First-principles data

crystal  space group  system  method  result  lab value
HgCd3S4  R3m  -  r2SCANh  calculated smallest direct gap 1.437 eV  -
BaYAgTe3  Cmcm  -  r2SCAN+SOC  calculated smallest direct gap 1.191 eV  -
ZnAl2GeN4  I-42m  -  PBE0  calculated smallest direct gap 4.935 eV  -
Hg2Cd2S3Se  P3m1, no. 156  -  HISS  calculated smallest direct gap 1.300 eV  -
YCd2BiO6  R3, no. 146  -  evGW0@r2SCAN  calculated smallest direct gap 2.942 eV  -
β-PbO2  P42/mnm  +1.5% uniaxial strain along [100], other dimensions held  DFT-HSE06  calculated smallest direct gap 0.467 eV; energy relative to the unstrained cell 1.513 meV/atom; uniaxial stress, positive in tension 2.310 GPa  -
K5AuO2S  P4/mmm, no. 123  -  HSE03+SOC  calculated smallest direct gap 2.481 eV; hole mass (harmonic mean over directions) 2.433 m_e; shear modulus (Hill average) 12.43 GPa; Young's modulus (Hill average) 32.31 GPa; elastic constant C11 49.11 GPa; elastic constant C12 7.99 GPa  -
MgZn2SeTe2  P3m1, no. 156  +2.4% uniaxial strain along [0001]  revTPSS  calculated smallest direct gap 0.684 eV  -
Li3TaSe2Te2  Cmm2, no. 35  -  r2SCAN+D3(BJ)  calculated smallest direct gap 2.568 eV  -
In4GaP4Sb  Imm2, no. 44  at 4.5 GPa  DFT-HSE06  calculated smallest direct gap 1.093 eV  -
Ba2GeO4  I4/mmm, no. 139  on the lattice of Ba2SnO4  Hartree-Fock  calculated smallest direct gap 12.09 eV  -
half-Heusler LiZnN  -  -  DFT (LDA)  calculated smallest direct gap 0.755 eV  band gap = 1.91 eV (at an unstated temperature)